Computed values

## Ti2GeAs3 (P-4m2)
WC results
DOS near EF (about ±0.2 eV): 0.368 states/eV per atom

## Fe2CrMn5Mo4 (C2/m)
SevenNet-l3i5 (machine-learned potential) results
mean atomic volume: 12 Å^3/atom

## MnRb2Cl6 (Fm-3m), spins parallel
DD-r2SCANH results
maximum local spin moment: 3.391 μB

## Cu2Co2Ti3 (I4/mmm), at 12 GPa
WC results
DOS near EF (about ±0.2 eV): 0.799 states/eV per atom
maximum local spin moment: 0.021 μB

## Zn6CTeCl6 (P4/mmm)
PET-OMat-S (machine-learned potential) results
remark: without LO-TO splitting
highest phonon wavenumber at q = 0 (without LO–TO splitting): 750 1/cm

## Bi4Ti4Cd3Mg (Amm2)
PET-OMat-S (machine-learned potential) results
ΔHf: -0.1 eV atom⁻¹

## O3-CrLiO2, -0.8% uniaxial strain along [0001]
r2SCAN results
remark: not the ground state
harmonic mean of the directional hole effective masses: 3.449 m_e
maximum local spin moment: 2.871 μB
strain energy: 0.453 meV/atom
σ (uniaxial, tension positive): -1.646 GPa
experiment: unstrained CrLiO2 (R-3m): ordered moment 2.68 μB (for Cr, neutron diffraction)

## B2 TiNi, at 8 GPa
LDA results
spectral reflectance at 589 nm: 33.85 %
refractive index n (λ = 589 nm): 3.059
extinction coefficient k at 589 nm: 1.422
refractive index n (λ = 193 nm): 0.761
extinction coefficient k at 193 nm: 1.989

## Zn2PbSTe2 (Imm2)
r2SCAN results
mean atomic volume: 30 Å^3/atom

## Sn2O3H2 (R-3)
LDA results
mean atomic volume: 12 Å^3/atom

## BiIn2 (Fm-3m)
vdW-DF-cx results
computed electronic band gap: 0.0 eV

## MgIn4S3 (P2/c)
r2SCAN results
mean atomic volume: 24 Å^3/atom